{"compound": "Hf2CSi", "space_group": "Pmn21", "method": "PBEsol", "average volume per atom [Å3/atom]": 15.5}
{"compound": "Zn2Cd3SSe4", "space_group": "Imm2", "system": "+1.5% biaxial strain in the (001) plane", "method": "Stillinger-Weber (force field)", "lowest q = 0 optical phonon frequency ν_opt (minus sign if imaginary) [cm⁻¹]": 65.51}
{"compound": "gamma-CuTi", "space_group": "P4/nmm", "system": "+1.5% biaxial strain in the (110) plane", "method": "r2SCAN+D3(BJ)", "DOS near EF (about ±0.2 eV) [states/eV per atom]": 0.574, "mean Fermi speed [10⁵ m/s]": 3.998, "total energy per atom referenced to zero strain [meV/atom]": 5.437, "average in-plane stress (tensile positive) [GPa]": 4.009}
{"compound": "hexagonal AsCaCdH", "space_group": "P63mc", "system": "on the lattice of CaCdPH", "method": "B3PW91", "theoretical smallest direct gap [eV]": 2.712}
{"compound": "orthorhombic BaSe3", "space_group": "Cmcm", "method": "optB86b-vdW", "average volume per atom [Å3/atom]": 32.5, "measured": "BaSe3 (P-421m): volume = 28.15 Å³/atom (diffraction)"}
{"compound": "trigonal HHgSbSi", "space_group": "P3m1", "method": "HSE06", "theoretical smallest direct gap [eV]": 2.418}
{"compound": "cubic GaIn3", "space_group": "Pm-3m", "method": "PBEsol", "remark": "without LO-TO splitting", "top zone-centre optical mode [cm⁻¹]": 125}
{"compound": "AlInF4", "space_group": "C2/c", "method": "HSE06", "theoretical Eg [eV]": 3.19}
{"compound": "CsAu3Te2", "space_group": "P-3m1", "method": "MACE-MPA-0 (machine-learned potential)", "remark": "doubtful: it relaxed to a cell whose proportions differ from the given one's by over 8%", "c44 [GPa]": 6.61, "Poisson's ratio from the Hill-averaged bulk and shear moduli": 0.364, "polycrystalline longitudinal elastic wave velocity vl [km/s]": 1.543, "transverse acoustic velocity vT in polycrystalline form [km/s]": 0.714, "ΘD (elastic) [K]": 70.45}
{"compound": "InAl5N4As2", "space_group": "R3", "system": "+2.4% biaxial strain in the (0001) plane, other dimensions held", "method": "evGW@r2SCAN", "theoretical Eg [eV]": 2.13}
{"compound": "rhombohedral Cl6RbRe", "space_group": "R-3", "system": "+0.5% biaxial strain in the (10-10) plane", "method": "SevenNet-0 (machine-learned potential)", "remark": "without LO-TO splitting", "top zone-centre optical mode [cm⁻¹]": 329}
{"compound": "hexagonal CuInN2Ti4", "space_group": "P-6m2", "method": "PBEsol", "remark": "without LO-TO splitting", "top zone-centre optical mode [cm⁻¹]": 601}
{"compound": "CaCo2SiSb", "space_group": "I4mm", "method": "HSE06", "remark": "without LO-TO splitting", "top zone-centre optical mode [cm⁻¹]": 387}
{"compound": "triclinic BLiO3Zn", "space_group": "P-1", "method": "PBEsol", "static relative permittivity": 9.9}
{"compound": "Mg2CdZn2Te5", "space_group": "Imm2", "method": "r2SCAN", "average volume per atom [Å3/atom]": 31.9}
{"compound": "tetragonal Ta5V", "space_group": "P4/mmm", "system": "+3% uniaxial strain along [110]", "method": "OFR2", "average volume per atom [Å3/atom]": 17.2}
{"compound": "tetragonal Cs2FrO4Ta", "space_group": "I-42m", "method": "PET-MAD-S 1.6 (machine-learned potential)", "remark": "without LO-TO splitting", "top zone-centre optical mode [cm⁻¹]": 827}
{"compound": "BaScS2F", "space_group": "P4/mmm", "method": "mTASK", "hole eff. mass (directional harmonic avg.) [m₀]": 0.560}
{"compound": "NaScSe2", "space_group": "R-3m", "method": "B3PW91", "theoretical smallest direct gap [eV]": 3.383}
{"compound": "tetragonal Cd3Hg2Se5", "space_group": "I-4m2", "system": "-1% uniaxial strain along [100]", "method": "Stillinger-Weber (force field)", "average volume per atom [Å3/atom]": 27.7}
{"compound": "orthorhombic Al5Ir", "space_group": "Pmmm", "method": "optPBE-vdW", "DOS near EF (about ±0.2 eV) [states/eV per atom]": 0.376}
{"compound": "Ga2AlN3", "space_group": "Imm2", "system": "+1% biaxial strain in the (001) plane", "method": "PET-OMAD-S (machine-learned potential)", "average volume per atom [Å3/atom]": 11.2}
{"compound": "orthorhombic Al3AsBP3", "space_group": "Pmm2", "method": "HSE06", "theoretical smallest direct gap [eV]": 1.561, "hole eff. mass (directional harmonic avg.) [m₀]": 0.325}
{"compound": "trigonal CaGa2Pt2Sr", "space_group": "P-3m1", "system": "on the lattice of SrYPt2Ga2", "method": "r2SCAN+SOC", "DOS near EF (about ±0.2 eV) [states/eV per atom]": 0.554}